Computed values

MoSi2-type Hf2Cu (I4/mmm, no. 139)
functional: BLYP
lattice parameter a: 3.217 Å
c-axis lattice parameter: 11.315 Å
expt.: a = 3.164, c = 11.153 Å (C11b)

V2CAs (P63/mmc)
functional: BEEF-vdW
lattice parameter a: 3.112 Å
c-axis lattice parameter: 11.399 Å
expt.: a = 3.111, c = 11.39 Å (293 K, powder XRD)

rock-salt CaO (Fm-3m)
functional: B3LYP
lattice parameter a: 4.832 Å
expt.: a = 4.8 Å (sodium chloride structure, 298 K)

L21 Ru2MnGa
functional: OFR2
lattice parameter a: 5.919 Å
expt.: a = 5.992 Å (L21, 298 K)

alpha-Li2IrO3 (C2/m, no. 12)
functional: vdW-DF-cx
lattice parameter a: 5.043 Å
b-axis lattice constant: 8.921 Å
c-axis lattice parameter: 5.120 Å
interaxial angle β: 109.07 °
expt.: a = 5.17, b = 8.937, c = 5.123 Å (powder XRD, on the paper's own axes)

hexagonal close-packed Mg
functional: vdW-DF3-opt2
lattice parameter a: 3.170 Å
c-axis lattice parameter: 5.207 Å
expt.: a = 3.21 Å (hex)

orthorhombic BaFeF4 (Cmc2_1, no. 36)
functional: revPBE+D3
lattice parameter a: 4.341 Å
b-axis lattice constant: 15.138 Å
c-axis lattice parameter: 5.794 Å
expt.: a = 4.24, b = 14.873, c = 5.834 Å (diffraction, on the paper's own axes)

triclinic LiSrAl3N4 (P-1, no. 2)
functional: revPBE+D3
lattice parameter a: 5.799 Å
b-axis lattice constant: 7.425 Å
c-axis lattice parameter: 9.867 Å
α: 83.43 °
interaxial angle β: 76.76 °
lattice angle γ: 79.53 °

BaSrTi2O6 (Fm-3m)
functional: revPBE+D3
lattice parameter a: 7.908 Å

alpha-CuInSe2
functional: rVV10
lattice parameter a: 5.903 Å
c-axis lattice parameter: 11.890 Å
expt.: a = 5.78 Å (experimental value quoted from Parkes et al.)

wolframite-type MgWO4 (P2/c)
functional: LAK
lattice parameter a: 4.685 Å
b-axis lattice constant: 5.712 Å
c-axis lattice parameter: 4.939 Å
interaxial angle β: 90.44 °
expt.: a = 4.688 Å (single crystal, 293 K, single-crystal X-ray diffraction, on the paper's own axes)

cubic C (Fd-3m, no. 227)
functional: vdW-DF2
lattice parameter a: 3.604 Å
expt.: a = 3.567 Å (diamond, natural diamond)